hybrid DFT (HSE06) gives rhombohedral AgInSeTe (space group R-3m) a heat of formation of -0.33 eV/atom. WC gives tetragonal Sn2Rh2Sr (space group I4/mmm) (remark: doubtful: it includes the strain energy of another functional's geometry) a heat of formation of -0.63 eV/atom. DFT (LDA) predicts that HfMo3Se2Te6 (space group P3m1) has a density of states within about 0.4 eV of the Fermi energy of 0.280 states/eV per atom. MACE-MPA-0 (machine-learned potential) predicts that orthorhombic Ru2V (space group Immm) (+0.8% equibiaxial strain in (100)) has a volume of 13.9 Å³/atom. DFT (LDA) gives trigonal SnZnSe (space group P3m1) a θD^el of 249.6 K. r²SCAN+rVV10 predicts that trigonal AlCu2Si2 (space group P-3m1) has a volume of 14.4 Å³/atom. SevenNet-l3i5 (machine-learned potential) gives tetragonal MgIn2 (space group I4/mcm) a bulk modulus B of 32 GPa. r²SCAN+D3(BJ) gives trigonal PtSnTiS6 (space group P3m1) (remark: without LO-TO splitting) a highest optical phonon frequency at Γ of 381 cm⁻¹. LC-ωPBE gives Sr2ZrPdO6 (space group Fm-3m) a volume of 12.7 Å³/atom. DFT (PBEsol) gives tetragonal Zn2AgTa (space group P4mm) (at the lattice parameters of TaCuZn2) a (ρλ)_ab of 10.50 10⁻¹⁶ Ω m² and a c-axis resistivity–mean free path product of 18.97 10⁻¹⁶ Ω m². r²SCAN+D3(BJ) gives trigonal TiWSe3Te (space group P3m1) a density of states within about 0.4 eV of the Fermi energy of 0.355 states/eV per atom. DFT (PBEsol) gives Ni5SiAs (space group P4/mmm) (+0.5% uniaxial strain along [001]) a density of states within about 0.2 eV of the Fermi energy of 0.546 states/eV per atom, a strain energy per atom of 0.054 meV atom⁻¹ and a uniaxial stress (tension positive) of 0.411 GPa. SOGGA11 predicts that hexagonal Pd3Mo (space group P63/mmc) has a C33 of 338.8 GPa, a C44 of 58.72 GPa, a highest Gamma-point phonon wavenumber of the calculated cell of 217.2 cm⁻¹, a Hill-averaged Poisson ratio of 0.328, a speed of sound (longitudinal, polycrystalline) of 5.113 km s⁻¹ and a transverse sound velocity vt of the polycrystalline aggregate of 2.586 km s⁻¹. MACE-MPA-0 (machine-learned potential) gives LuZrZn6 (space group P-6m2) (remark: doubtful: the cell is unstable against strain in DFT) a G_VRH of 15.64 GPa, a modulus of elasticity (Hill average) of 43.92 GPa, a C11 of 87.05 GPa, a C12 of 82.57 GPa, a C13 of 50.26 GPa and a C33 of 153.3 GPa. SG4 gives tetragonal RbFr2H3 (space group I4/mmm) a computed smallest direct gap of 1.962 eV. HSE06+D3(BJ) predicts that trigonal ordered BiSI0.75Cl0.25 (space group P3m1) has a computed band-gap energy of 2.32 eV. HISS gives orthorhombic SnBa2S4 (space group Ama2) a directionally averaged hole effective mass (harmonic mean) of 0.799 m_e. DFT (LDA) gives hexagonal Cu5Si (space group P-62m) a density of states within about 0.2 eV of the Fermi energy of 0.312 states/eV per atom. mBEEF predicts that orthorhombic SnRh5 (space group Cmmm) has a volume of 14.4 Å³/atom. DFT (PBEsol) gives hexagonal InPd5 (space group P-62m) a heat of formation of -0.31 eV/atom. DFT (PBEsol) predicts that orthorhombic Al2Ru3Ta (space group Cmmm) has a speed of sound (longitudinal, polycrystalline) of 6.154 km s⁻¹, a transverse sound velocity vt of the polycrystalline aggregate of 3.374 km s⁻¹ and a θD^el of 464.9 K. DFT (PBEsol) gives trigonal SnAl2Ru3 (space group P-3m1) a volume of 14.2 Å³/atom. In the lab, BaTeO3 (P21/m) shows an optical gap of 3.8 eV (from a Tauc plot for direct transitions, at an unstated temperature, by diffuse reflectance, on a powder). hybrid DFT (HSE06) gives BaTeO3 (space group P21/m) a computed band-gap energy of 3.87 eV. DFT (LDA) predicts that orthorhombic Na2CsSbSe2S2 (space group Fmm2) (remark: doubtful: it includes the strain energy of another functional's geometry) has a ΔH_mix relative to CsNa2SbSe4 (I-42m) and CsNa2SbS4 (I-42m) of -2.022 meV atom⁻¹.